Calculated properties

Task: estimate the LDA result for Mo8P5 [Pm, #6].
Answer: DOS near EF (about ±0.4 eV) 0.565 states/eV per atom

Task: estimate the optB88-vdW result for LaRhGa5 [P4/mmm].
Answer: DOS near EF (about ±0.4 eV) 0.339 states/eV per atom

Q: What does GGA-PBEsol give for As substituting for P in Ag2PO4 [Fddd] (1 in 6)?
A: The DOS near EF (about ±0.4 eV) is 0.385 states/eV per atom.

Task: estimate the r2SCAN-L result for a neutral Mg-on-Sr antisite in SrMgPd5P2 [P4/mmm] (36-atom cell).
Answer: DOS near EF (about ±0.4 eV) 0.328 states/eV per atom

Q: What does r²SCAN give for a Te atom occupying a Ta lattice site (Te_Ta) (site 1 of 2) in 4Hb-tantalum disulfide (Te doping level: 8.33%)?
A: The DOS near EF (about ±0.4 eV) is 0.522 states/eV per atom.

Task: estimate the HSE06 result for a P atom occupying a N lattice site (P_N) in CN4Nb8 [P4/mmm, #123] (P doping level: 12.5%).
Answer: DOS near EF (about ±0.4 eV) 0.398 states/eV per atom

Task: estimate the HSEsol result for AlNV2 [R-3m, #166].
Answer: DOS near EF (about ±0.4 eV) 0.646 states/eV per atom

Q: What does r²SCAN give for AlCr3FeMgO8 [R3m, #160] (remark: not the ground state; doubtful: the run may have ended in a false, metastable or unconverged electronic or spin state)?
A: The DOS near EF (about ±0.4 eV) is 0.196 states/eV per atom, the spin polarization near EF is -99.98 % and the largest local spin magnetic moment μ_spin is 3.436 μB.

Q: What does mTASK give for NiScZn3 [Pm-3m, #221]?
A: The DOS near EF (about ±0.4 eV) is 0.471 states/eV per atom.

Task: estimate the GGA-PBEsol result for a neutral Sb interstitial (Sb_i) in CoSbZn [F-43m, #216] (calculated in a cell of 24 atoms).
Answer: DOS near EF (about ±0.4 eV) 0.589 states/eV per atom

Task: estimate the HSE06 result for a vanadium atom occupying a W lattice site in MoTa2W2 [R-3m, #166] (site fraction 1/14).
Answer: DOS near EF (about ±0.4 eV) 0.535 states/eV per atom

Task: estimate the HSE06 result for a neutral vacancy on the Pt sublattice (V_Pt) in Nb2NiPt [P4/mmm, #123] (calculated in a cell of 32 atoms).
Answer: DOS near EF (about ±0.4 eV) 0.607 states/eV per atom

Task: estimate the HSE06 result for a neutral Hg-on-Ca antisite (Hg_Ca) in CaHg2 [P6/mmm, #191] (calculated in a cell of 36 atoms).
Answer: DOS near EF (about ±0.4 eV) 0.399 states/eV per atom

Task: estimate the HSE06 result for a neutral vacancy on the Sc sublattice (V_Sc) in Sc4Y [C2/m, #12] (calculated in a cell of 30 atoms).
Answer: DOS near EF (about ±0.4 eV) 1.337 states/eV per atom

Q: What does r²SCAN give for NbW4AlN6 [P3m1]?
A: The DOS near EF (about ±0.4 eV) is 0.582 states/eV per atom.

Task: estimate the r2SCAN+SOC result for Nb substituting for Ti (13-fold site) in Ti9In3O2 [P-3m1] (1 in 18).
Answer: DOS near EF (about ±0.4 eV) 0.885 states/eV per atom

Q: What does GGA-PBEsol give for a neutral Co-on-In antisite in Y3Co3In [Cmcm] (42-atom cell)?
A: The DOS near EF (about ±0.4 eV) is 0.972 states/eV per atom, the spin polarization near EF is -13.90 %, the M_tot per cell is 8.211 μB and the largest local spin magnetic moment μ_spin is 1.531 μB.

Task: estimate the vdW-DF2 result for a neutral Al vacancy (next to 6 Al, 3 Mo and 3 Nb) in Nb2MoAlC2 [P3m1] (48-atom cell).
Answer: DOS near EF (about ±0.4 eV) 0.446 states/eV per atom

Q: What does r²SCAN give for Ta substituting for Os in Li2OsCl6 [R-3] (1 in 4)?
A: The DOS near EF (about ±0.4 eV) is 0.236 states/eV per atom, the spin polarization near EF is -87.92 %, the M_tot per cell is 5 μB and the largest local spin magnetic moment μ_spin is 1.139 μB.

Q: What does r2SCAN+SOC give for MgTaPd6 [P4/mmm]?
A: The DOS near EF (about ±0.4 eV) is 0.488 states/eV per atom.

Task: estimate the HSE06 result for neutral H at an interstitial site (H_i) in CuHfPt6 [P4/mmm, #123] (calculated in a cell of 32 atoms).
Answer: DOS near EF (about ±0.4 eV) 0.572 states/eV per atom

Q: What does GGA-PBEsol give for Ge2LaRhZn [I-4m2, #119]?
A: The DOS near EF (about ±0.4 eV) is 0.535 states/eV per atom.

Task: estimate the GGA-PBEsol result for a neutral vacancy on the W sublattice (v_W) (next to 1 Ge and 9 Si) in Ge2Si8VW4 [Fmm2, #42] (calculated in a cell of 45 atoms).
Answer: DOS near EF (about ±0.4 eV) 0.260 states/eV per atom

Task: estimate the BLYP result for Ga3Sc5 [C2/m, #12].
Answer: DOS near EF (about ±0.4 eV) 0.974 states/eV per atom

Q: What does GGA-PBEsol give for Au2Ge4Mg3 [C2/m, #12] (remark: doubtful)?
A: The DOS near EF (about ±0.4 eV) is 0.314 states/eV per atom.

Task: estimate the BLYP result for a neutral In interstitial (In_i) in In6La5Sr [Immm, #71] (calculated in a cell of 24 atoms).
Answer: DOS near EF (about ±0.4 eV) 0.790 states/eV per atom

Task: estimate the r2SCAN+rVV10 result for L12 FePd3.
Answer: DOS near EF (about ±0.4 eV) 0.703 states/eV per atom, spin polarization near EF -45.34 % and largest local spin magnetic moment μ_spin 3.568 μB
In experiments on it, the ordered moment is 2.73 μB (ordered AuCu3 type, for Fe).

Task: estimate the optB88-vdW result for a Hf atom occupying an Au lattice site (Hf_Au) in Au4Ti [I4/m, #87] (Hf doping level: 6.25%).
Answer: DOS near EF (about ±0.4 eV) 0.726 states/eV per atom

Q: What does HSEsol give for Ag2Cu2Pt3 [P-1, #2]?
A: The DOS near EF (about ±0.4 eV) is 0.401 states/eV per atom.

Q: What does r²SCAN give for a Si atom occupying a Ga lattice site (Si_Ga) in Co2Ga2Ge [P-3m1, #164] (site fraction 1/12)?
A: The DOS near EF (about ±0.4 eV) is 0.574 states/eV per atom.

Q: What does r²SCAN give for InMg8Pd2Pt4Zn [P2/m, #10]?
A: The DOS near EF (about ±0.4 eV) is 0.299 states/eV per atom and the formation energy referenced to the R-3m phases of Mg4Pt2PdIn and Mg4Pt2PdZn is 1.828 meV per atom.

Task: estimate the GGA-PBEsol result for a neutral Co-on-Pt antisite (Co_Pt) in CoFe2Pt [I-4m2, #119] (calculated in a cell of 36 atoms).
Answer: DOS near EF (about ±0.4 eV) 1.089 states/eV per atom, spin polarization near EF -36.15 %, M_tot per cell 66.75 μB and largest local spin magnetic moment μ_spin 2.745 μB